Task: estimate the MEAM (force field) result for dhcp Pd (space group P63/mmc) ((0001)-plane biaxial strain: +3%) (remark: without LO-TO splitting).
Answer: highest optical phonon frequency at Γ 206 cm-1

Task: estimate the GFN1-xTB (tight binding) result for Al2PAs (space group F-43m) (remark: without LO-TO splitting).
Answer: highest optical phonon frequency at Γ 388 cm-1

Task: estimate the MACE-MPA-0 (machine-learned potential) result for ZrGeSi2O8 (space group C2) (remark: without LO-TO splitting).
Answer: highest optical phonon frequency at Γ 1004 cm-1

Q: What does Stillinger-Weber (force field) give for Hg3Zn5Se8 (space group P3m1) (remark: without LO-TO splitting)?
A: The highest optical phonon frequency at Γ is 326 cm-1.

Q: What does MACE-MPA-0 (machine-learned potential) give for PbZrO2Se (space group P4/mmm) (under an applied pressure of 5 GPa) (remark: without LO-TO splitting)?
A: The highest optical phonon frequency at Γ is 415 cm-1.

As measured, AlP (F-43m) has a zone-centre TO phonon of 54.6 meV (300 K).
Task: estimate the LDA result for B3 AlP (remark: without LO-TO splitting).
Answer: highest optical phonon frequency at Γ 439 cm-1

Measurements on CuAlO2 (R-3m) find a highest zone-centre phonon of 767 cm⁻¹ (delafossite, powder, Raman spectroscopy).
Q: What does PBE+D3(BJ) give for 3R-CuAlO2 (remark: without LO-TO splitting)?
A: The highest optical phonon frequency at Γ is 750 cm-1.

Q: What does LDA give for a 2D sheet of C (+3% uniaxial strain along the shortest lattice vector) (remark: without LO-TO splitting)?
A: The highest optical phonon frequency at Γ is 1548 cm-1.

Q: What does PBEsol give for In4Ga3As7 (space group R3m) (remark: without LO-TO splitting)?
A: The highest optical phonon frequency at Γ is 258 cm-1.

Task: estimate the PET-OMat-S (machine-learned potential) result for AlHf2VO8 (space group I-4) (remark: without LO-TO splitting).
Answer: highest optical phonon frequency at Γ 795 cm-1

When unstrained Si (diamond cubic, Fd-3m) is measured, the highest zone-centre phonon is 520 cm⁻¹ (single crystal, micro-Raman).
Q: What does Stillinger-Weber (force field) give for R8 Si (uniaxial strain ∥ [0001]: -1%) (remark: without LO-TO splitting)?
A: The highest optical phonon frequency at Γ is 538 cm-1.

Measurements on LiNbO3 (R-3) find a highest zone-centre phonon of 738 cm⁻¹ (powder, Raman scattering).
Q: What does PBEsol give for LiNbO3 (space group R-3c) (remark: without LO-TO splitting)?
A: The highest optical phonon frequency at Γ is 801 cm-1.

In experiments on unstrained SnO2 (rutile, P42/mnm), the highest zone-centre phonon is 777 cm⁻¹ (single crystal, B2g mode).
Q: What does PBEsol give for cassiterite (SnO2) (uniaxial strain ∥ [001]: -1%) (remark: without LO-TO splitting)?
A: The highest optical phonon frequency at Γ is 736 cm-1.

Task: estimate the PBE result for WMn (space group Pm-3m) (remark: doubtful; without LO-TO splitting).
Answer: highest optical phonon frequency at Γ 126 cm-1

Q: What does PET-MAD-S 1.6 (machine-learned potential) give for Pb2SSe (space group C2/m) (remark: without LO-TO splitting)?
A: The highest optical phonon frequency at Γ is 202 cm-1.

Task: estimate the r²SCAN result for InGa2NAs2 (space group P3m1) (remark: without LO-TO splitting).
Answer: highest optical phonon frequency at Γ 523 cm-1